compound & symmetry & case & experiment & functional & remark & result \\
\hline
Ca$_2$CdTeO$_6$ & #146 & - & - & r²SCAN & - & lowest zone-centre optic mode frequency (negative when imaginary) 126.3 cm^-1; average high-frequency dielectric constant 3.770; mean long-wavelength refractive index 1.942; n$_e$ − n$_o$ -0.024 \\
KAgH$_3$ & #139 & - & - & WC & doubtful: it includes the strain energy of another functional's geometry & formation energy per atom -0.03 eV per atom \\
ordered Ge$_{0.5}$Si$_{0.5}$O$_2$ & #65 & - & - & r²SCAN & - & V/N 8.5 Å³ per atom \\
SiO2 & C2221 & +3% uniaxial strain along [001] & unstrained SiO2 (C2221): volume 15.08 Å³/atom (diffraction) & BKS (force field) & - & V/N 15.4 Å³ per atom \\
ordered In$_{0.8}$Ga$_{0.2}$Sb & #82 & - & - & r²SCAN & - & V/N 33.8 Å³ per atom \\
BaZnPt$_2$O$_6$ & #38 & - & - & r²SCAN & - & m$_e$* 1.00 m_0 \\
Rb$_2$GeF$_4$Br$_2$ & #139 & - & - & r²SCAN & - & reciprocal of the direction-averaged inverse hole effective mass 3.374 m_0 \\
CaYCdAg & #216 & - & - & HSE06 & - & elastic stiffness coefficient c$_{44}$ 32.60 GPa; ν$_H$ 0.283; longitudinal sound velocity v$_l$ (polycrystalline) 3.771 km/s; v$_t$ (polycrystal) 2.074 km/s; Debye characteristic temperature from elastic data 232.2 K \\
In2Ga3AsP4 & Imm2 & - & - & r²SCAN & without LO-TO splitting & ω$_{max}$(Γ) 364 cm^-1 \\
AlAsO$_4$ & #65 & - & - & PBEsol on HSE06 bands+SOC & - & isotropic average of the electron mobility at T = 300 K 319.9 cm² V⁻¹ s⁻¹ \\
Pb$_4$SnTe$_5$ & #166 & -2% biaxial strain in the (0001) plane & - & PBEsol & - & energy relative to the unstrained structure 5.396 meV atom⁻¹; mean in-plane stress (negative in compression) -1.335 GPa \\
Mn$_3$Cu & #221 & - & - & optB88-vdW & doubtful: it includes the strain energy of another functional's geometry & formation energy per atom 0.24 eV per atom \\
TlCdRhCl6 & P312 & -0.5% biaxial strain in the (10-10) plane & - & r²SCAN & - & V/N 28.4 Å³ per atom \\
ScLa2 & I4/mmm & - & - & LDA & - & DOS within ~0.2 eV of E$_F$ 1.742 states/eV per atom \\
MoN2 & P-6m2 & at 16 GPa & - & HSE06 & - & calculated minimum direct energy gap 1.950 eV \\
ordered Mg$_{0.5}$Cd$_{0.5}$As$_2$ & #22 & - & - & B1WC & doubtful: it includes the strain energy of another functional's geometry & ΔE$_{mix}$ vs. I4122 CdAs$_2$ and I4122 MgAs$_2$ -1.031 meV atom⁻¹ \\
ordered Rb$_{0.8}$Li$_{0.2}$I & #166 & - & - & MACE-MPA-0 (machine-learned potential) & - & elastic stiffness coefficient c$_{44}$ 8.15 GPa; ν$_H$ 0.404; longitudinal sound velocity v$_l$ (polycrystalline) 2.126 km/s; v$_t$ (polycrystal) 0.852 km/s; Debye characteristic temperature from elastic data 80.15 K \\
Ru2AgCu5 & P4/mmm & - & - & r2SCAN+SOC & - & V/N 12.9 Å³ per atom \\
hexagonal SnCuLa₃Se₇ & No. 173 & uniaxially strained by -3% along [11-20] & - & RS-DDH & - & calculated minimum direct energy gap 2.070 eV \\
NbRh$_4$Al$_5$ & #123 & - & - & HSE06 & - & bulk modulus 200 GPa \\
Ti4In3 & P6/mmm & - & - & HSE03 & - & lowest zone-centre optic mode frequency (negative when imaginary) 58.27 cm^-1 \\
RbMg$_4$Bi$_3$ & #123 & - & - & r²SCAN & - & formation energy per atom -0.47 eV per atom \\
Li4CuNBrCl & Imm2 & +1% biaxial strain in the (010) plane & - & PET-OMat-S+D3(BJ) (machine-learned potential) & - & energy relative to the unstrained structure 1.340 meV atom⁻¹; mean in-plane stress (negative in compression) 1.279 GPa \\
Ba4SbSe2Br & I4/mmm & - & - & HSE06 & doubtful & m$_e$* 0.38 m_0 \\